Calculated properties

AlIn$_3$N$_4$ (space group P$\bar{4}$3m); DFT (PBEsol); calculated band gap 0.49 eV
Ga3P2As (space group Imm2), (010) surface, 11.8 Å film; revPBE; calculated band gap 1.09 eV
TiN, (110) film, about 9 Å thick; revPBE; calculated band gap 0.00 eV
Ga$_2$TeSe, nanosheet; HSE06@PBE; calculated band gap 1.95 eV
Sc$_3$Al$_2$InN$_6$ (space group Cm); HSE06 hybrid DFT; calculated band gap 2.38 eV
LaYScTl$_9$ (space group P3m1); PW91; calculated band gap 0.00 eV
ZnSiN2 (space group R-3m), (11-20) surface, 8.5 Å film; PBE+D3(BJ); calculated band gap 1.27 eV
pyrite-type PtBi2 (space group Pa-3), (001) surface, 10.3 Å film; DFT (PBE); calculated band gap 0.00 eV [observed: bulk PtBi2 (β, Pa-3): band gap 0 eV (a metal, no gap)]
InS (space group P6$_3$/mmc), nanosheet, 3L; HSE06@PBE; calculated band gap 1.92 eV [observed: bulk InS (orthorhombic, Pnnm): band gap 1.9 eV]
RhF3 (space group R-3c), (11-20) surface, 12.2 Å film; BLYP (remark: doubtful: the gap is so narrow that the bands may be crossed or inverted); calculated band gap 0.12 eV
Tl$_4$C$_2$TeS (space group R3m); PBE+D3; calculated band gap 0.00 eV
MoN (space group P6$_3$/mmc), (11$\bar{2}$0) facet, 4.2 Å thick film; r2SCAN meta-GGA; calculated band gap 0.00 eV [observed: bulk MoN (P63mc): band gap 0 eV (a metal, no gap)]
Zn2InGa3O8 (space group Cm); HSE06@PBE; calculated band gap 2.87 eV
Na$_2$BaMgN$_2$O$_8$ (space group P$\bar{3}$); HSE06 hybrid DFT; calculated band gap 6.43 eV
Ga$_2$NP (space group P3m1); WC; calculated band gap 0.00 eV
AuGaGeSe4 (space group I-4); HSE06@PBE; calculated band gap 1.25 eV
B$_2$NP (space group R3m), (11$\bar{2}$0) facet, 4.3 Å thick film; vdW-DF; calculated band gap 0.00 eV
VSe, (11$\bar{2}$0)-oriented film, ≈7-Å-thick layer; HSE06 hybrid DFT (remark: not the ground state); calculated band gap 0.00 eV
Ta3Ge4Si2 (space group C222), (001) surface, 20.0 Å film; r2SCAN meta-GGA; calculated band gap 0.00 eV
PtCo$_2$Si$_6$ (space group Immm), (001) facet, 5.7 Å thick film; DFT (PBE); calculated band gap 0.00 eV
In2SeS (space group Pmn21), (100) surface, 4.0 Å film; HSE06@PBE; calculated band gap 1.89 eV
GaScSb$_2$SeTe$_5$ (space group Pm); DFT-LDA; calculated band gap 0.29 eV
chalcopyrite AgInS$_2$ (space group I$\bar{4}$2d), (110) facet, 6.2 Å thick film; HSE06@PBE; calculated band gap 2.51 eV [observed: bulk AgInS2 (chalcopyrite, I-42d): band gap 1.9 eV (298 K, low-temperature form)]
AlBPN (space group I2$_1$2$_1$2$_1$); DFT-LDA; calculated band gap 0.70 eV
α-B (space group R$\bar{3}$m), (0001) facet, 12.5 Å thick film; DFT-LDA; calculated band gap 0.00 eV [observed: bulk B (phase not stated): band gap 1.55 eV (298 K)]
TiW (space group P2$_1$/m); DFT (PBEsol); calculated band gap 0.00 eV
orthorhombic SnS (space group Pnma), nanosheet, 5L; r2SCAN meta-GGA (remark: doubtful); calculated band gap 1.07 eV [observed: SnS (orthorhombic monolayer, Pnma): optical gap 1.4 eV (monolayer, UV-visible absorption)]
Ge2Si3C3Sn2 (space group R3m); r2SCAN meta-GGA; calculated band gap 0.00 eV
cuprite-type Ag$_2$O, (111) facet, 10.9 Å thick film; revPBE; calculated band gap 0.36 eV [observed: Ag2O (Pn-3m): band gap 1.46 eV (p-type)]
HfTiN$_2$ (space group C2/m); DFT (PBEsol); calculated band gap 0.00 eV
Nb$_2$AsP (space group Imm2), (010) facet, 3.4 Å thick film; DFT (PBEsol) (remark: doubtful: the gap is so narrow that the bands may be crossed or inverted); calculated band gap 0.09 eV
Li3Bi (space group P63/mmc), (0001) surface, 8.5 Å film; r2SCAN+D3(BJ); calculated band gap 1.32 eV [observed: bulk Li3Bi (Fm-3m): band gap 0.7 eV (thermal gap)]